Simulation summary

When Cd8Mg8OS7Se8 in Cm is calculated with HSEsol, the calculated bandgap energy is 2.0 eV. When CGa3N3Si in Pm is calculated with DD-r²SCANH with spin-orbit coupling, the calculated bandgap energy is 4.4 eV. We ran HSE06 on BIn15Sb16 in Cm (remark: without spin-orbit coupling) and found that its calculated bandgap energy is 0.3 eV. We ran HSE06 on CdSiAsP in Cc and found that its calculated bandgap energy is 1.8 eV. When LiVOF4 in P-1 is calculated with GW (G₀W₀@r²SCAN), the calculated bandgap energy is 3.6 eV. We ran r²SCAN+rVV10 on melilite-type Ba2Ge2O7Zn and found that its calculated bandgap energy is 3.7 eV. We ran HSE06 on KNaNbO5Sm in P4/nmm (remark: 4f levels left out) and found that its calculated bandgap energy is 5.0 eV. We ran GW (G₀W₀@HSE06) on Ag2HgSe4Si in I-42m (start: HSE06) and found that its calculated bandgap energy is 1.2 eV. We ran r2SCAN on Al2O7Si2 in C2/m and found that its calculated bandgap energy is 6.2 eV. We ran HSE06 on La3NdHf4O14 in R-3m (remark: 4f levels left out) and found that its calculated bandgap energy is 5.8 eV. When Bi7O28Si8Ti in P1 is calculated with HSE06, the calculated bandgap energy is 2.9 eV. We ran GW (G₀W₀@HSE06) on CdIn4Sb4S in R3m (start: HSE06) and found that its calculated bandgap energy is 0.3 eV. When Ba3H5I in Cmcm is calculated with HSE06, the calculated bandgap energy is 3.5 eV. When beta-Mn-type Al2CMo3 is calculated with PBEsol, the calculated bandgap energy is 0.0 eV. Experiment gives Al2CMo3 (P4132) a band gap of 0 eV (β-Mn type, a metal, no gap). When B4TbW in Pbam is calculated with HSE06 (remark: 4f levels left out), the calculated bandgap energy is 0.4 eV. We ran HSE06 on MnO6SbSr2 in I4/m and found that its calculated bandgap energy is 2.2 eV. We ran HSE06 on CdHSbSr in P3m1 and found that its calculated bandgap energy is 1.8 eV. We ran HSE06+D3 on ordered ZnTe0.25Se0.75 in P-43m and found that its calculated bandgap energy is 2.2 eV. We ran HSEsol on Br24Cs16Hg7I8Pb in Cm and found that its calculated bandgap energy is 3.1 eV. We ran r²SCANh on AgCu15S32Si8Zn8 in P1 and found that its calculated bandgap energy is 2.5 eV. We ran r²SCAN+D4 on antimonselite (antimony selenide) and found that its calculated bandgap energy is 1.1 eV. In the lab, it shows a band gap of 1.2 eV (300 K). We ran HSE06 on orthorhombic molybdenum trioxide and found that its calculated bandgap energy is 3.3 eV. Experiment gives it a band gap of 3.2 eV (orthorhombic alpha-MoO3). When Gd2O9W2 in P21/c is calculated with r2SCAN, the calculated bandgap energy is 3.6 eV. When calcium cyanate in R3c is calculated with QSGW, the calculated bandgap energy is 7.3 eV.